- cubic NiOs3Al4 (space group Im-3m, #229): vdW-DF-C09 average DOS within approximately ±0.4 eV of the Fermi level 0.624 states/eV per atom, excess enthalpy over a mechanical mixture of Pm-3m OsAl and Pm-3m NiAl -5.751 meV/atom
- cubic PdAsSe (space group P213, #198): DFT (LDA) average DOS within approximately ±0.4 eV of the Fermi level 0.430 states/eV per atom
- gamma-TiAl (space group P4/mmm): LAK average DOS within approximately ±0.4 eV of the Fermi level 0.772 states/eV per atom
- rock-salt niobium carbide: DFT-PBEsol average DOS within approximately ±0.4 eV of the Fermi level 0.354 states/eV per atom, highest Γ-point phonon frequency of the simulation cell 591.5 cm^-1
- bcc vanadium: DFT (r2SCAN) average DOS within approximately ±0.4 eV of the Fermi level 1.513 states/eV per atom
- Ta (space group Im-3m): DFT-PBE average DOS within approximately ±0.4 eV of the Fermi level 1.304 states/eV per atom
- L10 PdPt: DFT-PBE (remark: doubtful: the average over energy may be far from the value at the Fermi level itself, and can even change the other way) average DOS within approximately ±0.4 eV of the Fermi level 1.556 states/eV per atom
- cubic ordered Hf0.75Zr0.25C (space group Pm-3m, #221): DFT (r2SCAN) average DOS within approximately ±0.4 eV of the Fermi level 0.123 states/eV per atom
- bcc barium: DFT-PBEsol average DOS within approximately ±0.4 eV of the Fermi level 1.401 states/eV per atom, isotropic shear modulus μ (Hill approximation) 6.32 GPa, Hill-averaged Young's modulus 15.43 GPa, elastic tensor component C11 12.73 GPa, elastic tensor component C12 7.50 GPa, elastic tensor component C44 11.23 GPa [expt.: shear modulus = 4.84 GPa, Young's modulus = 12.4 GPa (bcc), C11 = 12.6 GPa (single crystal), C12 = 8 GPa (single crystal), C44 = 9.5 GPa (single crystal)]
- Nb (space group Im-3m): DFT (LDA) average DOS within approximately ±0.4 eV of the Fermi level 1.332 states/eV per atom, polarization-averaged intraband plasma energy 9.521 eV, orientationally averaged ρλ figure of merit 3.813 10⁻¹⁶ Ω m² [expt.: plasma energy = 7.21 eV (from infrared Drude fit, optical), product of resistivity and mean free path = 3.72 10⁻¹⁶ Ω m² (the material constant of Mayadas et al.)]
- cubic Al (aluminum) (space group Fm-3m, #225): DFT-PBEsol (remark: doubtful) average DOS within approximately ±0.4 eV of the Fermi level 0.373 states/eV per atom, isotropic shear modulus μ (Hill approximation) 30.48 GPa, Hill-averaged Young's modulus 81.32 GPa, elastic tensor component C11 108.0 GPa, elastic tensor component C12 68.45 GPa, Poisson's ratio from the Hill-averaged bulk and shear moduli 0.334 [expt.: shear modulus = 26 GPa (fcc), Young's modulus = 68.9 GPa (wire), C11 = 106.8 GPa (fcc, 298 K), C12 = 61 GPa (face-centred cubic, literature experiment), Poisson's ratio = 0.33 (cast)]
- AlB2-type VB2 (space group P6/mmm): DFT-PBEsol average DOS within approximately ±0.4 eV of the Fermi level 0.388 states/eV per atom, isotropic shear modulus μ (Hill approximation) 256.0 GPa, Hill-averaged Young's modulus 597.6 GPa, elastic tensor component C11 711.7 GPa, elastic tensor component C12 127.0 GPa, elastic tensor component C13 132.7 GPa [expt.: Young's modulus = 510 GPa]
- ullmannite-type PdSbS: r2SCAN+SOC average DOS within approximately ±0.4 eV of the Fermi level 0.386 states/eV per atom
- cubic MgPb3Se4 (space group Pm-3m, #221): DFT-PBEsol average DOS within approximately ±0.4 eV of the Fermi level 0.041 states/eV per atom, isotropic shear modulus μ (Hill approximation) 31.18 GPa, Hill-averaged Young's modulus 78.79 GPa, Poisson's ratio from the Hill-averaged bulk and shear moduli 0.264, polycrystalline P-wave velocity 3.608 km/s, v_t (polycrystal) 2.045 km/s
- rock-salt hafnium nitride: DFT-PBE average DOS within approximately ±0.4 eV of the Fermi level 0.303 states/eV per atom, polarization-averaged intraband plasma energy 9.147 eV, orientationally averaged ρλ figure of merit 6.614 10⁻¹⁶ Ω m² [expt.: HfN (Fm-3m): plasma energy = 8.01 eV (film, 295 K, Drude-Lorentz fit to published optical spectra)]
- Li (space group Im-3m), started as I-43d: DFT-PBEsol average DOS within approximately ±0.4 eV of the Fermi level 0.474 states/eV per atom, energy relative to the body-centred cubic (bcc) structure 0.00 meV/atom